First-principles data

PBEsol run on orthorhombic Ca3In2Ge (Cmmm) (remark: doubtful) finished: density of states within about 0.2 eV of the Fermi level = 0.284 states/eV per atom
r²SCAN run on orthorhombic HfPd5 (Cmmm) finished: density of states within about 0.2 eV of the Fermi level = 0.358 states/eV per atom
optB88-vdW run on orthorhombic molybdenum monophosphide (MoP) (Cmcm) finished: density of states within about 0.2 eV of the Fermi level = 0.648 states/eV per atom, mean Fermi velocity = 4.755 10⁵ m/s
r²SCAN run on orthorhombic Au7Cu (Fmmm) finished: density of states within about 0.2 eV of the Fermi level = 0.266 states/eV per atom
r²SCAN+D3(BJ) run on Nb2AlC (R-3m), +3% biaxial strain in the (0001) plane, other dimensions held finished: density of states within about 0.2 eV of the Fermi level = 0.524 states/eV per atom, mean Fermi velocity = 4.388 10⁵ m/s, energy relative to the unstrained cell = 31.56 meV/atom, mean in-plane stress, positive in tension = 10.98 GPa
optB88-vdW run on rock-salt zinc monoselenide finished: density of states within about 0.2 eV of the Fermi level = 0.339 states/eV per atom, mean Fermi velocity = 4.208 10⁵ m/s, energy relative to the wurtzite structure = 206.8 meV/atom
OFR2 run on L12 TiIr3 (Pm-3m), biaxially strained by +2% in the (001) plane finished: density of states within about 0.2 eV of the Fermi level = 0.691 states/eV per atom, mean Fermi velocity = 4.774 10⁵ m/s, energy relative to the unstrained cell = 15.71 meV/atom, mean in-plane stress, positive in tension = 8.918 GPa
HSE06 run on orthorhombic TiPt2 (Immm) finished: density of states within about 0.2 eV of the Fermi level = 0.366 states/eV per atom, mean Fermi velocity = 6.052 10⁵ m/s, shear modulus (Hill average) = 87.36 GPa, Young's modulus (Hill average) = 233.5 GPa, Poisson's ratio (Hill average) = 0.336, longitudinal speed of sound in a polycrystal = 4.702 km/s
r²SCAN run on hexagonal ScBr2I (P63/mmc) finished: density of states within about 0.2 eV of the Fermi level = 0.764 states/eV per atom
HSE06 run on Y2Ti2GeSi (P4mm) finished: density of states within about 0.2 eV of the Fermi level = 0.731 states/eV per atom
r²SCAN+D4 run on InAl2PBi2 (P3m1) finished: density of states within about 0.2 eV of the Fermi level = 0.079 states/eV per atom
MS-B86bl run on rhombohedral LaScSe2 (R-3m) finished: density of states within about 0.2 eV of the Fermi level = 0.561 states/eV per atom, mean Fermi velocity = 5.621 10⁵ m/s
LAK run on CaZn4 (I4/mmm), on the lattice of CaAl4 finished: density of states within about 0.2 eV of the Fermi level = 0.500 states/eV per atom
HSE06 run on rhombohedral ZrInSeS (R3m) finished: density of states within about 0.2 eV of the Fermi level = 0.423 states/eV per atom, mean Fermi velocity = 5.155 10⁵ m/s
r²SCAN+rVV10 run on rhombohedral PtNi (R-3m) finished: density of states within about 0.2 eV of the Fermi level = 0.625 states/eV per atom, mean Fermi velocity = 5.516 10⁵ m/s, spin polarisation near the Fermi level = -42.95 %, largest spin moment on one atom = 0.981 μB [lab value: Ni0.5Pt0.5 (alloy, Fm-3m): ordered moment 0.28 μB (for Ni, magnetic diffuse neutron scattering)]
PBEsol run on tetragonal HfNi2Si3 (P-4m2) finished: density of states within about 0.2 eV of the Fermi level = 0.353 states/eV per atom, shear modulus (Hill average) = 50.02 GPa, Young's modulus (Hill average) = 135.5 GPa, elastic constant C11 = 257.6 GPa, elastic constant C12 = 89.54 GPa, elastic constant C13 = 113.8 GPa